Simulation summary

According to r2SCAN+rVV10, Sr2AlGeP (space group P21/m, monoclinic) has a me* (DOS) of 1.7 m_0, a 300 K effective density of conduction-band states NC of 5.5e+19 cm⁻³, an energy difference between the first and second conduction bands of 0.00 eV, a hole effective mass mp* of 0.26 m_0, a density-of-states mass md* for holes of 0.51 m_0 and an effective density of states for holes at T = 300 K of 9.1e+18 cm⁻³.

At the r2SCAN meta-GGA level, lanthanum gold germanide (La5AuGe2) (space group I4/mcm, tetragonal) shows a magnetisation μ0M of 0.034 T and a spin polarisation P(EF) of 21 %.

At the r2SCAN meta-GGA level, actinium bismuth protactinium oxide (AcBiPa2O8) (space group Pmmm, orthorhombic) shows an EFG tensor eigenvalue Vzz for Pa of 17.7 ×10²¹ V/m² and a (Vxx − Vyy)/Vzz at the Pa site of 0.07.

According to HSE06 hybrid DFT, Dy3S2Cl5 (space group Pnma) (remark: 4f levels left out) has a calculated smallest valence-to-conduction band separation at the same k-point of 4.39 eV.

At the r2SCAN meta-GGA level, CrNiPt2 intermetallic (space group Pmmm, orthorhombic) shows a magnitude of ms(Cr) with SOC of 2.92 μ_B and a magnitude of ms(Ni) with SOC of 0.79 μ_B.

According to HSE06 hybrid DFT, CsTe2O6 (space group R-3m) has a calculated smallest valence-to-conduction band separation at the same k-point of 1.55 eV, a bandgap calculated with spin–orbit coupling (SOC) of 1.52 eV and a calculated minimum vertical band gap in the presence of SOC of 1.55 eV. In the lab, it shows a band gap of 1.36 eV (powder, diffuse reflectance).

At the r2SCAN meta-GGA level, bismuth zinc fluoride (BiZnF5) (space group P21/c, monoclinic) shows an effective electron mass in the b direction of 0.65 m_0, an electron effective mass at 4° from [10−1] of 0.82 m_0 and an electron effective mass at 23° from [101] of 0.88 m_0.

At the r2SCAN meta-GGA level, yttrium copper germanide (Y2CuGe6) (space group Amm2, orthorhombic) shows a plasma frequency ωp of 3.94 eV, a root-mean-square Fermi velocity of 7.25 ×10⁵ m/s, a ρ0 × λ of 24.9 ×10⁻¹⁶ Ω m², a minimum plasma frequency of 2.89 eV, a maximum plasma frequency of 4.49 eV and a product of bulk resistivity and mean free path (ρ0λ) along the optimal axis of 20.7 ×10⁻¹⁶ Ω m².

At the r2SCAN meta-GGA level, orthorhombic perovskite YInO3 shows a me* (DOS) of 0.39 m_0, a 300 K effective density of conduction-band states NC of 6.2e+18 cm⁻³, an energy difference between the first and second conduction bands of 2.07 eV, a hole effective mass mp* of 1.4 m_0, a density-of-states mass md* for holes of 1.5 m_0 and an effective density of states for holes at T = 300 K of 4.5e+19 cm⁻³.

At the r2SCAN meta-GGA level, erbium iridium germanide (ErIrGe) (space group Pnma, orthorhombic) shows a volume-normalized absorption cross section of a small nanosphere in water (400–700 nm) of 12 μm²/μm³ and a volume-normalized absorption cross section of a small nanosphere in water (700–1350 nm) of 5.3 μm²/μm³.

At the r2SCAN meta-GGA level, Nb2NiSn intermetallic (space group P4/mmm, tetragonal) shows a bulk resistivity times mean free path along the axis where the product is largest of 18.6 ×10⁻¹⁶ Ω m².

According to r2SCAN meta-GGA, InTi3N2 (space group P63/mmc) has a Bader volume averaged over In sites of 24.4 Å^3, a Bader volume averaged over Ti sites of 9.5 Å^3 and a Bader volume averaged over N sites of 11.6 Å^3.

At the r2SCAN meta-GGA level, Mg14TiCu intermetallic (space group P-6m2, hexagonal) shows a d ln μ/d ln V of the magnetic moment μ of 0.83 and a K of 44.6 GPa.

According to r2SCAN meta-GGA, V2CrNi intermetallic (space group P4/mmm, tetragonal) has a single-crystal elastic constant C11 of 271 GPa, a single-crystal elastic constant C12 of 116 GPa, a single-crystal elastic constant C13 of 103 GPa, a single-crystal elastic constant C33 of 286 GPa, a single-crystal elastic constant C44 of 69.2 GPa and a single-crystal elastic constant C66 of 78.0 GPa.

According to r2SCAN meta-GGA, scandium hafnium aluminum carbide (ScHf2AlC) (space group P4/mmm, tetragonal) has a reflectivity at 450 nm of 56 %, a reflectivity at 550 nm of 50 %, a reflectivity at 633 nm of 47 % and a reflectivity at 650 nm of 46 %.

According to r2SCAN+rVV10, C12H8Br2CuN4Se2 (space group P-1, triclinic) has a total magnetic moment per atom of 0.00 μB/atom.

At the r2SCAN meta-GGA level, Y4Ir3Au intermetallic (space group P4/mmm, tetragonal) shows a volume-normalized absorption cross section of a small nanosphere in water (400–700 nm) of 23 μm²/μm³ and a volume-normalized absorption cross section of a small nanosphere in water (700–1350 nm) of 5.9 μm²/μm³.

At the r2SCAN + SOC level, Tl2Sr(TeO3)2 (space group C2/m, monoclinic) shows a spin splitting ΔEVB of 0.00 meV, a VB spin-splitting coefficient α of 0.00 eV Å, a magnitude of the conduction-band spin splitting of 0.00 meV and a conduction-band spin-splitting coefficient α of 0.00 eV Å.

According to r2SCAN+rVV10, SrCeAsP (space group R3m, rhombohedral) has a volume per atom of 27.4 Å3/atom.

At the r2SCAN meta-GGA level, Hf3Pt4 intermetallic (space group R-3, rhombohedral) shows a density of states at the Fermi level with spin-orbit coupling of 0.51 per eV per atom and a spin-orbit-corrected cohesive energy E_coh of 6.68 eV/atom.

At the r2SCAN meta-GGA level, Rh3Zn3Ga (space group Cmmm) shows a plasma frequency ωp of 5.12 eV, a root-mean-square Fermi velocity of 7.24 ×10⁵ m/s, a ρ0 × λ of 14.4 ×10⁻¹⁶ Ω m², a minimum plasma frequency of 4.91 eV, a maximum plasma frequency of 5.49 eV and a product of bulk resistivity and mean free path (ρ0λ) along the optimal axis of 12.2 ×10⁻¹⁶ Ω m².

According to r2SCAN+U, rubidium potassium uranium oxide (Rb2KUO4) (space group C2/m, monoclinic) has a magnitude of ms(U) with SOC of 0.79 μ_B.

According to r2SCAN+rVV10, Y6SnAs2Se3 (space group C2/m, monoclinic) has a lightness in the CIE L*a*b* color space of 61, a CIELAB a* of 2, a colour coordinate b* of -2 and a CIELAB chroma of 2.

At the r2SCAN+rVV10 level, Ti2NbSe6 (space group C2/m) shows a bare Drude plasma energy of 2.95 eV, a minimum unscreened plasma energy over polarizations of 0.98 eV, a lowest-energy plasmon of 19.80 eV, a solar absorptance at zero transmittance of 59 %, a fraction of daylight transmitted by a 10-nm-thick film of 64 % and a width of the hyperbolic region of 0.12 eV.